{"formula": "cubic AlCu", "sg": "Fd-3m, #227", "xc": "LDA", "volume per atom [Å³/atom]": 12.9, "experimental value": "AlCu (C2/m): volume = 14.03 Å³/atom (diffraction)"}
{"formula": "monoclinic BiSbS3", "sg": "Cm, #8", "xc": "PBE+D3(BJ)", "volume per atom [Å³/atom]": 24.6}
{"formula": "tetragonal HgInNaSc", "sg": "P4/nmm, #129", "xc": "PBEsol", "volume per atom [Å³/atom]": 22.0}
{"formula": "Pb2AlBiO6", "sg": "Fm-3m", "case": "at 8 GPa", "xc": "r2SCAN", "volume per atom [Å³/atom]": 12.2}
{"formula": "Hf2CoPt3Si4", "sg": "C222", "xc": "PBE", "volume per atom [Å³/atom]": 15.4}
{"formula": "Si", "sg": "Pm-3m", "case": "-1% biaxial strain in the (111) plane", "xc": "PET-OMAD-S (machine-learned potential)", "volume per atom [Å³/atom]": 15.7, "experimental value": "unstrained Si (Fd-3m): volume = 20.02 Å³/atom (diffraction)"}
{"formula": "2H-zinc sulphide", "xc": "MACE-MPA-0+D3(BJ) (machine-learned potential)", "volume per atom [Å³/atom]": 19.5, "experimental value": "volume = 19.81 Å³/atom (diffraction)"}
{"formula": "tetragonal In2AgLiS4", "sg": "I-4, #82", "xc": "PBEsol", "volume per atom [Å³/atom]": 23.1}
{"formula": "trigonal Al2GaAsSb2", "sg": "P3m1, #156", "xc": "PBE", "volume per atom [Å³/atom]": 27.8}
{"formula": "orthorhombic ordered MoS1.5Se0.5", "sg": "Imm2, #44", "case": "-1.5% (001) biaxial strain", "xc": "GFN1-xTB (tight binding)", "remark": "doubtful: it relaxed to a cell whose proportions differ from the given one's by over 8%", "volume per atom [Å³/atom]": 18.0}
{"formula": "HfSnTi2O8", "sg": "P2", "xc": "MACE-MPA-0 (machine-learned potential)", "volume per atom [Å³/atom]": 13.0}
{"formula": "rhombohedral ordered ZnSe0.2Te0.8", "sg": "R3m, #160", "xc": "LDA", "volume per atom [Å³/atom]": 25.9}
{"formula": "orthorhombic Bi2Ag2Au", "sg": "Cmce, #64", "case": "+1.2% (100) biaxial strain", "xc": "r2SCAN", "volume per atom [Å³/atom]": 23.7}
{"formula": "tetragonal NbHf4N5", "sg": "I4/mmm, #139", "case": "+3% (001) biaxial strain", "xc": "PET-OMat-S (machine-learned potential)", "volume per atom [Å³/atom]": 12.1}
{"formula": "rutile stannic oxide", "sg": "P4_2/mnm, #136", "case": "+2.4% (001) biaxial strain", "xc": "PBEsol", "volume per atom [Å³/atom]": 12.6, "experimental value": "unstrained SnO2 (P42/mnm): volume = 11.92 Å³/atom (diffraction)"}
{"formula": "orthorhombic ordered Mg0.75Zn0.25O", "sg": "Imm2, #44", "xc": "PBE", "volume per atom [Å³/atom]": 11.5}